First-principles data

According to r2SCAN meta-GGA, ordered BeSiAs<sub>1.5</sub>P<sub>0.5</sub> (C2, No. 5) has a volume per atom of 18.4 Å³ per atom.

At the r2SCAN meta-GGA level, Mn2CoGe (Imm2) shows a volume per atom of 13.1 Å³ per atom.

At the r2SCAN meta-GGA level, Ag<sub>3</sub>Li (I4/mmm, No. 139) shows a volume per atom of 16.6 Å³ per atom.

According to r2SCAN+rVV10, Hf<sub>4</sub>N<sub>6</sub>Th (Cmcm, No. 63) has a volume per atom of 12.6 Å³ per atom.

At the r2SCAN meta-GGA level, IrTa (Pmma, No. 51) shows a volume per atom of 15.8 Å³ per atom. In the lab, it shows a volume of 15.47 Å³/atom (diffraction).

At the rev-vdW-DF2 level, SrS3 (Aea2) shows a volume per atom of 24.4 Å³ per atom.

At the r2SCAN+U level, SrNi2(PO4)2 (P-1) shows a volume per atom of 11.6 Å³ per atom. In experiments on it, the volume is 11.50 Å³/atom (diffraction).

At the r2SCAN meta-GGA level, NaMg3Hg2 (Pmma) shows a volume per atom of 21.7 Å³ per atom.

At the r2SCAN+rVV10 level, InAl3Sb4 (P-43m) shows a volume per atom of 30.4 Å³ per atom.

According to r2SCAN+U, CoLaO<sub>6</sub>Te (P-31c, No. 163) has a volume per atom of 12.9 Å³ per atom.

According to r2SCAN meta-GGA, MnMoN<sub>2</sub> (Pbcm, No. 57) has a volume per atom of 10.1 Å³ per atom.

According to HSE06+D3, Se<sub>2</sub>Sn (I-42d, No. 122) has a volume per atom of 28.8 Å³ per atom. Measurements on Se2Sn (P-3m1) find a volume of 25.73 Å³/atom (diffraction).